First-principles data

Within r²SCAN+D3(BJ)-ATM, Al$_2$La$_4$O (I4/mmm) (lattice parameters set to La$_4$In$_2$O values) is found to have a calculated band gap of 0.00 eV.
Within HISS, AsCaGaO (P6$_3$mc) (strained +0.75% in shear between [0001] and [1$\bar{1}$00]) is found to have a calculated band gap of 2.83 eV.
Mo$_3$Ta (Immm) was studied in HSE06 hybrid DFT, where its calculated band gap equals 0.00 eV.
Within HSEsol, double perovskite strontium nickel tungstate (I4/m) (uniaxial strain ε = -1% along [001]) is found to have a calculated band gap of 3.77 eV. As measured, unstrained Sr2NiWO6 (I4/m) has a band gap of 3.17 eV (powder, diffuse reflectance).
Within HSE06 hybrid DFT, ErP (erbium phosphide) (P6$_3$/mmc) is found to have a calculated band gap of 0.00 eV.
Within GGA-PBEsol, Cr$_2$PdSe$_6$ (P$\bar{3}$1m) (at p = 2 GPa) is found to have a calculated band gap of 0.00 eV.
Within GGA-PBEsol, AlC$_2$SeTi$_4$ (P$\bar{6}$m2) (lattice parameters set to Hf$_4$AlC$_2$Se values) is found to have a calculated band gap of 0.00 eV.
MoO$_5$Ta (P4/nmm) was studied in r2SCAN meta-GGA (remark: doubtful: a missing or small moment may come from starting with too little spin, or none), where its calculated band gap equals 0.00 eV.
Within MGGAC, NaCrS$_2$ (sodium chromium disulfide) (P$\bar{3}$m1) is found to have a calculated band gap of 2.20 eV.
Within TM, Ru$_3$Ti$_5$ (P4/mmm) (+2.4% biaxial strain parallel to (100), zero out-of-plane strain) is found to have a calculated band gap of 0.00 eV.
Within B3LYP, YAlCl6 (C2) is found to have a calculated band gap of 6.25 eV.
Within HSE06 hybrid DFT, LaO$_9$ScY$_4$ (Cm) is found to have a calculated band gap of 5.32 eV.
USb (Pm-3m) was studied in HSE03, where its calculated band gap equals 0.00 eV. In the lab, USb (NaCl type, Fm-3m) shows a band gap of 0 eV (metallic, no gap).
MnFePtNi5 (Amm2) (on the lattice of MnFeCoNi5) was studied in v2-sregTM, where its calculated band gap equals 0.00 eV.
Within r²SCAN+rVV10, CSe2 (P63/mmc) is found to have a calculated band gap of 0.00 eV.
InN (indium nitride) (R3m) was studied in MVS, where its calculated band gap equals 0.33 eV. In experiments on InN (phase not stated), the band gap is 0.7 eV (typical value).
F$_6$PdS$_2$ (P$\bar{1}$) was studied in HSE06 hybrid DFT, where its calculated band gap equals 3.51 eV.
Within HSE06 hybrid DFT, BaPtZn$_3$ (Pm$\bar{3}$m) is found to have a calculated band gap of 0.00 eV.
Within r2SCAN meta-GGA, AlBSb2 (R3m) (+2.25% biaxial strain in the (10-10) plane, other dimensions held) is found to have a calculated band gap of 0.00 eV.
HfMn$_3$Zr$_2$ (P$\bar{3}$m1) (non-spin-polarized) was studied in SCAN, where its calculated band gap equals 0.00 eV.
Within rev-vdW-DF2, C$_6$H$_{12}$Bi$_2$O$_8$ (P$\bar{1}$) is found to have a calculated band gap of 1.78 eV.
Within HSE06 hybrid DFT, AlGa$_2$In$_5$N$_8$ (P3m1) is found to have a calculated band gap of 1.23 eV.
antiperovskite Ca$_3$OSn (-1.5% equibiaxial strain in (110)) was studied in PBE0, where its calculated band gap equals 0.97 eV.
Within OFR2, Ge (germanium) (Im$\bar{3}$m) is found to have a calculated band gap of 0.00 eV.